DFT results

Formula & Symmetry & Case & Functional & Result & experiment \\
\hline
TiNb & I4/mmm & - & DFT-r2SCAN & cell volume per atom 17.5 Å^3/atom & - \\
zinc blende ZnTe & - & +1.6% uniaxial strain along [111] & DFT-r2SCAN & lowest zone-centre optic mode frequency (negative when imaginary) 170.5 cm⁻¹; mean clamped-ion dielectric constant 7.870; direction-averaged n(0) 2.805 & unstrained ZnTe (F-43m): electronic permittivity = 7.28; unstrained ZnTe (cubic (-43m), F-43m): refractive index = 2.91 (at 700 nm) \\
Sr$_{2}$SeH$_{2}$ & I4/mmm & +6.75% shear strain between [110] and [001] & DFT-PBEsol & lowest zone-centre optic mode frequency (negative when imaginary) 81.73 cm⁻¹; mean clamped-ion dielectric constant 5.239; direction-averaged n(0) 2.289 & - \\
LaAuO$_{2}$ & R-3m & at 12 GPa & DFT-HSE06 & calculated VBM–CBM gap 3.65 eV & - \\
MoN$_{2}$ & P6$_{3}$/mmc & +0.8% uniaxial strain along [1-100] & optB86b-vdW & cell volume per atom 9.5 Å^3/atom & - \\
CdHfO$_{3}$ & Cmcm & on the lattice of CaHfO3 & DFT-HSE06 & average distance from each atom to its closest neighbor 2.136 Å; average nearest-neighbor distance at the 8-coordinate Cd site 2.506 Å & - \\
TiTaNbRh & F-43m & on the lattice of TiTaMoRh & DFT-r2SCAN & electron-phonon resistivity at 300 K 23.4 uOhm cm & - \\
NaLiCdO$_{2}$ & P3m1 & +1.5% biaxial strain in the (11-20) plane & DFT-r2SCAN & unit cell dimension a 3.412 Å; length of lattice vector c 6.328 Å; ρ$_{calc}$ 4.597 g/cc; average distance from each atom to its closest neighbor 2.146 Å; d$_{min}$(O–first shell) 1.954 Å; longest O bond length in the first coordination shell 2.435 Å & - \\
K$_{2}$AuBr$_{3}$Cl & Amm2 & - & DFT-PBEsol & density of electronic states g(E) within roughly 0.4 eV on either side of the Fermi level 0.294 states/eV per atom; shear modulus (VRH average) 6.83 GPa; E$_{VRH}$ 17.42 GPa; highest zone-center phonon frequency of the computed cell 240.0 cm⁻¹; Poisson's ratio (Voigt–Reuss–Hill average) 0.275; longitudinal sound velocity v$_{l}$ (polycrystalline) 2.324 km s⁻¹ & - \\
Zn5S2SeTe2 & R3m & - & PET-OMat-S (machine-learned potential) & E$_{f}$ -0.60 eV atom⁻¹ & - \\
CoPdGe$_{2}$Si$_{2}$ & R-3m & - & r2SCAN+rVV10 & density of electronic states g(E) within roughly 0.2 eV on either side of the Fermi level 0.247 states/eV per atom & - \\
AgScGa & P6$_{3}$/mmc & - & DFT-r2SCAN & ρ$_{calc}$ 6.712 g/cc; average distance from each atom to its closest neighbor 2.768 Å; unit cell dimension a 4.746 Å; length of lattice vector c 5.644 Å; average nearest-neighbor distance at the 14-coordinate Ag site 3.045 Å & - \\
SiO$_{2}$ & P6$_{3}$22 & +2.4% uniaxial strain along [0001], other dimensions held & DFT-r2SCAN & E$_{strain}$ 7.003 meV atom⁻¹; uniaxial stress σ (positive in tension) 5.944 GPa & - \\
La$_{2}$O$_{3}$ & R-3c & - & DFT-PBEsol & cell volume per atom 17.1 Å^3/atom & La2O3 (Ia-3): volume = 18.62 Å³/atom (diffraction) \\
Ta2O5 & Cmmm & +2.4% biaxial strain in the (010) plane & r2SCAN+D3(BJ)-ATM & lowest zone-centre optic mode frequency (negative when imaginary) -237.4 cm⁻¹; mean clamped-ion dielectric constant 5.047; direction-averaged n(0) 2.247 & unstrained Ta2O5 (phase not stated): electronic permittivity = 4.84 (from refractive index squared), refractive index = 2.27 (at 488 nm) \\
alpha-Li$_{2}$O & - & +3% uniaxial strain along [111] & GW (G₀W₀@PBE) & calculated VBM–CBM gap 7.25 eV & unstrained Li2O (Fm-3m): band gap = 8.0 eV (single crystal) \\
ordered Cs$_{1.5}$Na$_{1.5}$P & R-3m & - & PET-OMat-S (machine-learned potential) & E$_{f}$ -0.24 eV atom⁻¹ & - \\
ordered Sr$_{0.5}$Ca$_{1.5}$Si$_{0.5}$Ge$_{0.5}$O$_{4}$ & C2 & - & DFT-HSE06 & highest zone-center phonon frequency of the computed cell 906.6 cm⁻¹; mixing energy relative to Sr$_{4}$SiGeO$_{8}$ and Ca$_{4}$SiGeO$_{8}$ in the F222 structure 4.127 meV atom⁻¹ & - \\
ordered Cd$_{0.25}$Hg$_{0.75}$S & R3m & at 0.5 GPa & DFT-r2SCAN & cell volume per atom 25.7 Å^3/atom & - \\
CdZn3O4 & P-4m2 & - & BLYP & C13 103.9 GPa; C33 130.9 GPa; C44 46.58 GPa; Poisson's ratio (Voigt–Reuss–Hill average) 0.383; longitudinal sound velocity v$_{l}$ (polycrystalline) 5.248 km s⁻¹; aggregate shear-wave velocity V$_{S}$ 2.287 km s⁻¹ & - \\
AlB4N5 & I-4 & +3% biaxial strain in the (001) plane & DFT-r2SCAN & strain perpendicular to the (001) plane -1.879 % & - \\
ordered ZnSe$_{0.5}$S$_{0.25}$Te$_{0.25}$ & Pm & - & DFT (LDA) & E$_{f}$ -0.46 eV atom⁻¹ & - \\
AgCuZnSnTe$_{4}$ & I-4 & - & DFT-HSE06 & calculated VBM–CBM gap 0.41 eV & - \\
SrCaZnTeO$_{6}$ & Cm & - & DFT-PBEsol & cell volume per atom 12.2 Å^3/atom & - \\